Computed values

crystal & symmetry & system & method & remark & result & observed \\
\hline
B$_6$Hf$_2$Zr & P6/mmm & - & DFT (r2SCAN) & - & density 9.45 g/cm³; energy above competing phases -1 meV/atom; cohesive energy 7.24 eV/atom; states at Fermi level 0.09 per eV per atom & - \\
C$_2$GaV$_4$ & P6$_3$/mmc & (10-10)-oriented surface & DFT (r2SCAN) & - & surface energy 2.49 J/m2 & - \\
GaMn$_2$Zn & I4/mmm & - & DFT (r2SCAN) & - & shear modulus 56 GPa; Young's modulus 140 GPa & - \\
CaCoLaNbO$_6$ & Pc & - & hybrid DFT (HSE06) & - & largest atomic moment 2.63 μB; magnetisation 0.00 T; lead of parallel spins over the best other order -5 meV per magnetic atom & - \\
silver hexafluoroaluminate (Ag$_3$AlF$_6$) & C2/m & - & hybrid DFT (HSE06) & - & calculated band gap 3.18 eV & - \\
AgAlMg$_2$Se$_4$ & Pmn2$_1$ & (010)-oriented surface & DFT (r2SCAN) & - & surface energy 0.44 J/m2 & - \\
VW$_3$ & Fm-3m & (331)-oriented surface & DFT (r2SCAN) & - & work function 4.46 eV & - \\
AsBiSe$_2$Te & R3m & - & hybrid DFT (HSE06) & - & magnetic moment 0.00 μB/atom & - \\
N$_4$O$_2$Ti$_9$ & P-3c1 & (11-22)-oriented surface & DFT (r2SCAN) & - & surface energy 2.26 J/m2 & - \\
NdNiSn & Pnma & (201) surface, no spin & DFT (r2SCAN) & - & surface energy 1.14 J/m2 & - \\
AgLaO$_7$Ta$_2$ & I-4m2 & - & DFT (r2SCAN) & - & bulk modulus 113 GPa & - \\
zirconium triselenide (ZrSe$_3$) & P2$_1$/m & - & rev-vdW-DF2 & - & magnetic moment 0.00 μB/atom & - \\
AlGaMgSe$_4$ & I-4 & - & hybrid DFT (HSE06) & - & calculated least direct gap 3.27 eV & - \\
Cu2WO5 & C2/m & - & hybrid DFT (HSE06) & - & calculated least direct gap 3.42 eV; density 5.85 g/cm³; energy above competing phases 28 meV/atom & - \\
CdGeIn$_2$N$_4$ & I-42m & (001)-oriented surface & r2SCAN+rVV10 & may be polar & surface energy 1.68 J/m2 & - \\
LaN$_2$U & R-3m & - & DFT (r2SCAN) & - & density 10.31 g/cm³; energy above competing phases -6 meV/atom; cohesive energy 6.33 eV/atom; states at Fermi level 0.43 per eV per atom & - \\
ZnRuO4 & P2/c & (101) surface & DFT (r2SCAN) & - & work function 6.38 eV & - \\
cobalt phosphosulfide (CoPS) & P2$_1$3 & - & hybrid DFT (HSE06) & - & calculated band gap 2.08 eV & CoPS (pyrite-type derivative, tetragonal): band gap = 0.4 eV (298 K) \\
BV$_2$ & I4/mcm & - & DFT (r2SCAN) & - & shear modulus 208 GPa; Young's modulus 490 GPa & - \\
calcium tetraboride (CaB$_4$) & P4/mbm & (001)-oriented surface & DFT (r2SCAN) & - & work function 2.87 eV & - \\
MgS$_5$Zn$_4$ & I-4 & - & GW (G0W0 from HSE06) & - & calculated band gap 4.31 eV & - \\
Ce$_2$H$_2$Pb & I4/mmm & - & the RPA on the volume (on r2SCAN's orbitals) & - & volume by the RPA 18.87 Å³ per atom & - \\
NbPS & Immm & - & DFT (r2SCAN) & - & volume 16.4 Å³/atom & volume = 16.08 Å³/atom (diffraction) \\
Bi$_2$Ca$_5$S$_6$Se$_2$ & P-3m1 & - & r2SCAN+rVV10 & - & volume 24.6 Å³/atom & - \\